{"compound": "Fe₆Co₂PdPtNi₂", "space_group": "Cm", "method": "GGA-PBEsol", "ρ [g/cm3]": 10.37, "average nearest-neighbor distance [angstrom]": 2.484, "cell length a [angstrom]": 7.262, "unit cell dimension b [angstrom]": 7.139, "c [angstrom]": 5.683, "conventional unit cell angle β [deg]": 108.6}
{"compound": "CaMg₂CdTe₂Se₂", "space_group": "I4/mmm", "method": "GGA-PBEsol", "ρ [g/cm3]": 5.097, "average nearest-neighbor distance [angstrom]": 2.886, "cell length a [angstrom]": 5.844, "c [angstrom]": 11.72, "average distance d_avg from Se to the 6 nearest atoms [angstrom]": 2.925, "average distance d_avg from Te to the 6 nearest atoms [angstrom]": 2.926}
{"compound": "CsKNaUCl6", "space_group": "F-43m", "method": "GGA-PBEsol", "ρ [g/cm3]": 3.411, "average nearest-neighbor distance [angstrom]": 2.922, "cell length a [angstrom]": 10.79, "average distance d_avg from Cs to the 12 nearest atoms [angstrom]": 3.816, "average distance d_avg from K to the 12 nearest atoms [angstrom]": 3.816}
{"compound": "CaNiPd₃Ga₆", "space_group": "P6̄m2", "method": "r2SCAN meta-GGA", "ρ [g/cm3]": 7.749, "average nearest-neighbor distance [angstrom]": 2.569, "cell length a [angstrom]": 7.288, "c [angstrom]": 3.897, "average distance d_avg from Pd to the 8 nearest atoms [angstrom]": 2.654, "average distance d_avg from Ni to the 8 nearest atoms [angstrom]": 2.499}
{"compound": "Na2LiRh3S6", "space_group": "R-3", "method": "HSE06 hybrid DFT", "ρ [g/cm3]": 4.484, "average nearest-neighbor distance [angstrom]": 2.476, "cell length a [angstrom]": 6.182, "c [angstrom]": 18.59, "average distance d_avg from Li to the 8 nearest atoms [angstrom]": 2.863, "average distance d_avg from Na to the 8 nearest atoms [angstrom]": 2.884}
{"compound": "Fe₃InSnPb", "space_group": "Amm2", "method": "r2SCAN meta-GGA", "ρ [g/cm3]": 8.830, "average nearest-neighbor distance [angstrom]": 2.668, "average distance d_avg from Sn to the 6 nearest atoms [angstrom]": 2.732, "average distance d_avg from Pb to the 6 nearest atoms [angstrom]": 2.790}
{"compound": "HfSnS₄", "space_group": "Imma", "method": "r2SCAN meta-GGA", "ρ [g/cm3]": 5.018, "average nearest-neighbor distance [angstrom]": 2.550, "cell length a [angstrom]": 7.296, "unit cell dimension b [angstrom]": 7.346, "c [angstrom]": 10.51, "average distance d_avg from Sn to the 6 nearest atoms [angstrom]": 2.579}
{"compound": "AlInSi2S6", "space_group": "P312", "method": "HSE06+D3", "ρ [g/cm3]": 3.079, "average nearest-neighbor distance [angstrom]": 2.215, "cell length a [angstrom]": 6.049, "c [angstrom]": 6.643, "average distance d_avg from In to the 6 nearest atoms [angstrom]": 2.640, "average distance d_avg from Al to the 6 nearest atoms [angstrom]": 2.474}
{"compound": "CuSn₄", "space_group": "Ccce", "method": "r2SCAN meta-GGA", "ρ [g/cm3]": 7.460, "average nearest-neighbor distance [angstrom]": 2.775, "cell length a [angstrom]": 6.318, "unit cell dimension b [angstrom]": 12.01, "c [angstrom]": 6.318, "average distance d_avg from Cu to the 8 nearest atoms [angstrom]": 2.779}
{"compound": "FeCoNi₅Pt", "space_group": "Immm", "method": "r2SCAN meta-GGA", "ρ [g/cm3]": 10.87, "average nearest-neighbor distance [angstrom]": 2.534, "cell length a [angstrom]": 5.068, "unit cell dimension b [angstrom]": 5.079, "c [angstrom]": 7.163, "average distance d_avg from Pt to the 12 nearest atoms [angstrom]": 2.535}
{"compound": "NbPtCuNi₃", "space_group": "R3m", "method": "r2SCAN meta-GGA", "ρ [g/cm3]": 11.86, "average nearest-neighbor distance [angstrom]": 2.480, "cell length a [angstrom]": 4.716, "c [angstrom]": 11.51, "average distance d_avg from Cu to the 6 nearest atoms [angstrom]": 2.352, "average distance d_avg from Ni to the 6 nearest atoms [angstrom]": 2.356}
{"compound": "BaAl₂B₂O₇", "space_group": "R32", "method": "r2SCAN meta-GGA", "ρ [g/cm3]": 3.022, "average nearest-neighbor distance [angstrom]": 1.564, "cell length a [angstrom]": 5.028, "c [angstrom]": 24.46, "average distance d_avg from Al to the 4 nearest atoms [angstrom]": 1.745, "lab value": "a = 5.001, c = 24.378 Å"}
{"compound": "Sn₂PtSe₂S₄", "space_group": "Cm", "method": "HSE06+D3", "ρ [g/cm3]": 5.742, "average nearest-neighbor distance [angstrom]": 2.485, "cell length a [angstrom]": 13.66, "unit cell dimension b [angstrom]": 3.657, "c [angstrom]": 8.641, "conventional unit cell angle β [deg]": 105.7}
{"compound": "Rb2In2SeS3", "space_group": "Pm", "method": "HSE06 hybrid DFT", "ρ [g/cm3]": 4.562, "average nearest-neighbor distance [angstrom]": 2.831, "cell length a [angstrom]": 6.874, "unit cell dimension b [angstrom]": 3.972, "c [angstrom]": 8.011, "conventional unit cell angle β [deg]": 106.7}
{"compound": "IrAgAuZn₆", "space_group": "Cm", "method": "r2SCAN meta-GGA", "ρ [g/cm3]": 11.28, "average nearest-neighbor distance [angstrom]": 2.629, "cell length a [angstrom]": 8.980, "unit cell dimension b [angstrom]": 3.882, "c [angstrom]": 8.156, "conventional unit cell angle β [deg]": 113.0}
{"compound": "Au₉In₃BiSb₂", "space_group": "R3", "method": "r2SCAN meta-GGA", "ρ [g/cm3]": 12.54, "average nearest-neighbor distance [angstrom]": 2.760, "cell length a [angstrom]": 8.089, "c [angstrom]": 18.02, "average distance d_avg from Bi to the 11 nearest atoms [angstrom]": 3.234, "average distance d_avg from Sb to the 11 nearest atoms [angstrom]": 3.194}
{"compound": "ordered Cd₀.₅Zn₀.₅GeAs₂", "space_group": "I4̄", "method": "r2SCAN meta-GGA", "ρ [g/cm3]": 5.412, "average nearest-neighbor distance [angstrom]": 2.468, "cell length a [angstrom]": 5.818, "c [angstrom]": 11.29, "average distance d_avg from Ge to the 4 nearest atoms [angstrom]": 2.447}
{"compound": "MnFe₃Au₈Zn₄", "space_group": "Pm3̄m", "method": "GGA-PBEsol", "ρ [g/cm3]": 14.21, "average nearest-neighbor distance [angstrom]": 2.685, "cell length a [angstrom]": 6.220, "average distance d_avg from Mn to the 8 nearest atoms [angstrom]": 2.711, "average distance d_avg from Fe to the 8 nearest atoms [angstrom]": 2.688}
{"compound": "In₃Al₂GaAs₃Sb₃", "space_group": "P31m", "method": "r2SCAN meta-GGA", "ρ [g/cm3]": 5.077, "average nearest-neighbor distance [angstrom]": 2.559, "cell length a [angstrom]": 7.494, "c [angstrom]": 7.115, "average distance d_avg from Ga to the 4 nearest atoms [angstrom]": 2.604, "average distance d_avg from Al to the 4 nearest atoms [angstrom]": 2.615}
{"compound": "Al2SeSTe", "space_group": "Cc", "method": "r2SCAN meta-GGA", "ρ [g/cm3]": 3.567, "cell length a [angstrom]": 10.22, "unit cell dimension b [angstrom]": 10.17, "conventional unit cell angle β [deg]": 133.2, "average distance d_avg from Al to the 4 nearest atoms [angstrom]": 2.418}
{"compound": "LiInMn4Rh6", "space_group": "I4/mmm", "method": "r2SCAN meta-GGA", "ρ [g/cm3]": 9.349, "average nearest-neighbor distance [angstrom]": 2.616, "cell length a [angstrom]": 4.277, "c [angstrom]": 18.62, "average distance d_avg from In to the 14 nearest atoms [angstrom]": 2.867, "average distance d_avg from Li to the 14 nearest atoms [angstrom]": 2.863}
{"compound": "ScIn3Ga4O12", "space_group": "C2/m", "method": "HSE06 hybrid DFT", "ρ [g/cm3]": 6.286, "average nearest-neighbor distance [angstrom]": 1.982, "cell length a [angstrom]": 24.62, "unit cell dimension b [angstrom]": 3.307, "c [angstrom]": 5.738, "conventional unit cell angle β [deg]": 103.4}
{"compound": "Y₄Co₂NiGa", "space_group": "Pmm2", "method": "GGA-PBEsol", "ρ [g/cm3]": 6.231, "average nearest-neighbor distance [angstrom]": 2.628, "cell length a [angstrom]": 3.829, "unit cell dimension b [angstrom]": 4.104, "c [angstrom]": 10.21, "average distance d_avg from Co to the 2 nearest atoms [angstrom]": 2.426}
{"compound": "Sc₃CuZn₂CdSi₂", "space_group": "Amm2", "method": "r2SCAN meta-GGA", "ρ [g/cm3]": 5.396, "average nearest-neighbor distance [angstrom]": 2.604, "cell length a [angstrom]": 4.076, "unit cell dimension b [angstrom]": 11.30, "c [angstrom]": 6.652, "average distance d_avg from Zn to the 12 nearest atoms [angstrom]": 2.855}
{"compound": "ordered BeZn₂.₅Hg₁.₅Te₅", "space_group": "Pm", "method": "r2SCAN meta-GGA", "ρ [g/cm3]": 6.293, "average nearest-neighbor distance [angstrom]": 2.614, "cell length a [angstrom]": 7.553, "unit cell dimension b [angstrom]": 4.356, "c [angstrom]": 18.01, "conventional unit cell angle β [deg]": 98.18}
{"compound": "Cr2Pd3Pt3", "space_group": "Fmmm", "method": "GGA-PBEsol", "ρ [g/cm3]": 14.74, "average nearest-neighbor distance [angstrom]": 2.717, "cell length a [angstrom]": 7.682, "unit cell dimension b [angstrom]": 7.689, "c [angstrom]": 7.693, "average distance d_avg from Pt to the 12 nearest atoms [angstrom]": 2.718}
{"compound": "ordered Hf₀.₇₅Zr₀.₂₅O₂", "space_group": "P4̄2m", "method": "HSE06 hybrid DFT", "ρ [g/cm3]": 9.523, "average nearest-neighbor distance [angstrom]": 2.070, "cell length a [angstrom]": 5.098, "c [angstrom]": 5.064, "average distance d_avg from Zr to the 4 nearest atoms [angstrom]": 2.055, "average distance d_avg from Hf to the 4 nearest atoms [angstrom]": 2.139}
{"compound": "Ta₂CuPtPd₁₂", "space_group": "I4/mmm", "method": "r2SCAN meta-GGA", "ρ [g/cm3]": 13.20, "average nearest-neighbor distance [angstrom]": 2.723, "cell length a [angstrom]": 7.866, "c [angstrom]": 7.717, "average distance d_avg from Ta to the 12 nearest atoms [angstrom]": 2.752}
{"compound": "ordered AlAs₀.₃₇₅P₀.₁₂₅Sb₀.₅", "space_group": "C2", "method": "HSE06 hybrid DFT", "ρ [g/cm3]": 3.896, "average nearest-neighbor distance [angstrom]": 2.493, "cell length a [angstrom]": 8.343, "unit cell dimension b [angstrom]": 11.74, "c [angstrom]": 8.344, "conventional unit cell angle β [deg]": 90.00}
{"compound": "Cs₂LiAgBr₃Cl", "space_group": "P4mm", "method": "HSE06 hybrid DFT", "ρ [g/cm3]": 3.916, "average nearest-neighbor distance [angstrom]": 2.826, "cell length a [angstrom]": 5.246, "c [angstrom]": 10.10, "average Br nearest-neighbor distance [angstrom]": 2.727, "average Cl nearest-neighbor distance [angstrom]": 2.307}
{"compound": "Rb₂MoCl₄Br₂", "space_group": "I4/mmm", "method": "HSE06 hybrid DFT", "ρ [g/cm3]": 3.307, "average nearest-neighbor distance [angstrom]": 2.690, "cell length a [angstrom]": 7.241, "c [angstrom]": 10.89, "average distance d_avg from Rb to the 12 nearest atoms [angstrom]": 3.702}
{"compound": "Ag3AuIn4Sn4", "space_group": "P-43m", "method": "r2SCAN meta-GGA", "ρ [g/cm3]": 8.146, "average nearest-neighbor distance [angstrom]": 2.883, "cell length a [angstrom]": 6.668, "average distance d_avg from Ag to the 8 nearest atoms [angstrom]": 2.889, "average distance d_avg from Au to the 8 nearest atoms [angstrom]": 2.882}